Simulation summary

1. Cu2Si5O11 (P2221): r2SCAN+U+rVV10 G 19 GPa, tensile modulus 48 GPa
2. NdLiS₂ (R3̄m, rhombohedral), sulfur-site phosphorus (P_S): r2SCAN+rVV10, against HSE06's band edges (remark: 4f levels left out) acceptor transition level of the dopant relative to the valence-band maximum 1.10 eV, min(ET − EV, EC − ET) for the deepest defect level 1.10 eV
3. Fe2O3 (Pnnm): HSE06 average volume per atom 16.0 Å³ per atom; vs experiment: Fe2O3 (R-3c): volume 10.09 Å³/atom (diffraction)
4. Na₂SiP₂ (Ibam, orthorhombic): HSE06 net magnetic moment μ 0.00 μB per atom
5. Mg₃₄SiTe₃₆ (P4̄m2, tetragonal), (111) facet: r2SCAN+rVV10 (remark: may be polar) surface formation energy 0.54 J m-2
6. PdO2 (P-3m1): the study of doping limits (r2SCAN+rVV10, against HSE06's band edges) p-type doping limit above the VBM 0.24 eV, CBM energy minus n-type Fermi-level pinning energy -0.70 eV
7. Y3Pt4Ge6 (P21/m): r²SCAN ρ 9.96 g/cc, E_compound − E_competing phases 0 meV/atom, E_coh 5.43 eV per atom, density of states at the Fermi level 0.34 per eV per atom
8. Ca6Bi2S9 (Cmcm): r2SCAN+rVV10 K0 63 GPa
9. NiLa₂SrS₂ (Cmcm, orthorhombic): r²SCAN K0 60 GPa
10. BeAc₃N₃ (P4/mmm, tetragonal), (001) facet: r²SCAN surface formation energy 0.72 J m-2
11. InP₄O₁₁ (P1̄, triclinic): HSE06 calculated electronic band gap 3.32 eV
12. Hf₄Zn₂N₃ (P3̄m1, trigonal): r²SCAN E_form -1.28 eV per atom
13. HfCo₂Ge (Fm3̄m, cubic), (210) facet: r²SCAN WF 3.94 eV
14. TiTaV2O9I (P4/n), (001) surface, slab: large: the study of adsorption in HSE06 (starting from r2SCAN+rVV10's structures) H adsorption energy (HSE06) -0.54 eV
15. HfTiPd2 (I4/mmm): r²SCAN K0 156 GPa
16. Nb₆Sr₂BaF₂₀ (C2/c, monoclinic): r²SCAN r2SCAN-calculated ε_inf 2.75
17. Zr₅Ge₄ (P4₁2₁2, tetragonal): r²SCAN net magnetic moment μ 0.00 μB per atom
18. Sr₂Si₃O₈ (P2₁/c, monoclinic), (100) facet: r²SCAN surface formation energy 0.91 J m-2
19. InTe2Se (P21/m): r2SCAN+rVV10 average volume per atom 29.9 Å³ per atom
20. GaAlN2 (P-4m2), (100) surface: r²SCAN surface formation energy 2.26 J m-2
21. AuCo₇As₁₆O₄₈ (P1, triclinic): r2SCAN+U average volume per atom 10.2 Å³ per atom
22. Pt9Al (P-62m): PBEsol K0 273 GPa
23. Ru2O5 (P42/mnm): HSE06 calculated electronic band gap 1.44 eV
24. Be2NiAl2GeO8 (P21/c): r2SCAN+U site magnetic moment (max.) 1.66 Bohr magnetons, saturation magnetisation μ_0M_s 0.00 T, magnetic energy difference ΔE = E_other − EFM (lowest-energy other order) -1.6 meV per magnetic atom